- Hg5O4Br2 (Ibam): DFT (r2SCAN) lattice constant a 6.247 Å, lattice constant b 12.06 Å, lattice constant c 11.68 Å; vs measured: a = 6.185, b = 11.888, c = 11.746 Å (diffraction, on the paper's own axes)
- Ti5Al11 (Pmm2, orthorhombic): DFT (LDA) density of states within about 0.4 eV of the Fermi level 0.707 states/eV per atom
- Ti3SiC (Pnma), (001) surface, 11.8 Å film: DFT (r2SCAN) work function 4.03 eV
- Hf3Cu2Al7 (C2/m, monoclinic), Ag(Cu), substitution level 1/6: DFT (r2SCAN) density of states within about 0.4 eV of the Fermi level 0.334 states/eV per atom
- In3Te4 (R-3m), Li substituting for In (site 1 of 2), 1 in 12: vdW-DF-cx density of states within about 0.4 eV of the Fermi level 0.266 states/eV per atom
- Ta2S3 (P21/m, monoclinic), (110) slab, thickness t = 5.7 Å: DFT-PBEsol surface energy 0.55 J/m2
- InGaSeTe (P63mc, hexagonal), Cd(In), substitution level 1/8: LDA+U calculated gap between filled and empty levels 0.000 eV
- TbGa2 (P6/mmm, hexagonal), (11-20) slab, thickness t = 4.2 Å: DFT-PBEsol (remark: doubtful) density of states within about 0.2 eV of the Fermi level 3.139 states/eV per atom
- Hf3ZrN4 (P-6m2): DFT (r2SCAN) density of states within about 0.4 eV of the Fermi level 0.234 states/eV per atom
- Ti2Nb2Mo5 (Immm, orthorhombic): PET-MAD-S 1.6 (machine-learned potential) volume 16.4 Å³/atom
- NbIn (I4/mmm, tetragonal), neutral Nb(In), 24-atom simulation cell: DFT-PBEsol density of states within about 0.4 eV of the Fermi level 0.703 states/eV per atom
- trisodium nitride (Pm-3m, cubic), neutral Va(Na), 32-atom simulation cell: DFT (r2SCAN) mean outward shift of the defect site's first shell of neighbours 0.115 Å, largest shift of a host atom 0.151 Å
- HfGeSi2O8 (Cmm2), S substituting for O (next to 1 Ge, 1 Hf and 1 Si), 1 in 16: DFT (r2SCAN) substitution energy 4.42 eV
- YSc4In3N8 (Pm, monoclinic), C(N) (site 5 of 8), substitution level 1/16: DFT (r2SCAN) substitution energy 3.61 eV
- sodium trifluorocuprate (Pnma, orthorhombic), (001) slab, thickness t = 8.1 Å: r²SCAN+D4 electron affinity 5.39 eV
- Sn2GeSi (I-42d, tetragonal), (110) slab, H-terminated 4.3 Å slab: rev-vdW-DF2 electron affinity 3.29 eV